DFT results

Formula; Symmetry; System; lab value; Theory; Remark; Result
YOBr; P4/nmm; -; -; r²SCAN+rVV10; -; formation energy -3.27 eV/atom
MnAgAs; P4/nmm; -; -; r²SCAN, averaged at 300 K; -; mean hole mass 1.12 mₑ
CuS; R-3m; -; CuS (P63/mmc): volume 16.97 Å³/atom (diffraction); r²SCAN+rVV10; -; volume 17.1 Å³/atom
Pt3B; Cm; -; -; r²SCAN; -; formation energy -0.23 eV/atom
KYO2; R-3m; -; -; r²SCAN+rVV10; -; "density 4.20 g/cm³; energy above competing phases -154 meV/atom; cohesive energy 5.81 eV/atom"
MoO3; C222_1; -; MoO3 (α): band gap 3.0 eV (approximate, reported values vary from 2.7 to 3.2 eV); HSE06; -; computed band gap 1.61 eV
LiHgSeBr; Pmm2; -; -; HSE06; -; volume 27.8 Å³/atom
AuCu3-type PrSn3; -; -; volume 26.37 Å³/atom (diffraction); r²SCAN; -; volume 27.3 Å³/atom
LiLuPd2; P4/mmm; -; -; r²SCAN; -; formation energy -0.73 eV/atom
PbDyCuS3; Pnma; -; -; r²SCAN; 4f moments left out; net magnetic moment 0.00 μB/atom
TlCl; Cmcm; -; TlCl (Pm-3m): band gap 3.2 eV (single crystal, luminescence excitation spectra); G0W0 with spin-orbit coupling; -; computed band gap 3.74 eV
CaHgPb; P63mc; -; -; r²SCAN; -; net magnetic moment 0.00 μB/atom
CsZnPSe4; I222; -; -; r²SCAN+rVV10 with independent particles and HSE06's gap, at 589 nm; -; "birefringence at 589 nm, if that lies below the direct gap 0.217; refractive index at 589 nm, if that lies below the direct gap 2.23"
CsP5; Imm2; -; -; HSE06; -; computed band gap 2.55 eV
LiSb(CO3)2; R-3; gap: HSE06, wavelength: 589, thickness: 500; -; r²SCAN with spin-orbit coupling, by independent particles and with the shift to HSE06's gap, where absorption reaches 1 per μm; by direct transitions alone, 0.13 eV above the indirect gap; photon energy at which absorption reaches 1 per μm with spin-orbit coupling 4.49 eV
Pb(SCN)Cl; P-1; -; Pb(SCN)Cl (Pnma): volume 20.74 Å³/atom (293 K, diffraction); r²SCAN; -; volume 23.0 Å³/atom
Tl2(BH4)Br; R3m; -; -; r²SCAN+rVV10; -; formation energy -0.27 eV/atom
Cs2NaBiBr6; I4/m; -; -; r²SCAN+rVV10; -; volume 36.2 Å³/atom
Bi4GeTe6S; P-3m1; -; -; HSE06+D3; -; volume 29.9 Å³/atom
BaZrP2; R-3m; -; -; r²SCAN; -; "density 4.82 g/cm³; energy above competing phases 39 meV/atom; cohesive energy 4.98 eV/atom; states at Fermi level 0.12 per eV per atom"
CaPaP2; I41/amd; -; -; r²SCAN; -; net magnetic moment 0.00 μB/atom
LiCaSn4; P4/mmm; -; -; r²SCAN; -; net magnetic moment 0.00 μB/atom
BaCu2; P6/mmm; -; -; PBE; -; formation energy -0.04 eV/atom
Zr4Nb5WAl2; Amm2; -; -; isotropic Eliashberg theory in PBEsol; -; superconducting temperature by isotropic Eliashberg theory 14.6 K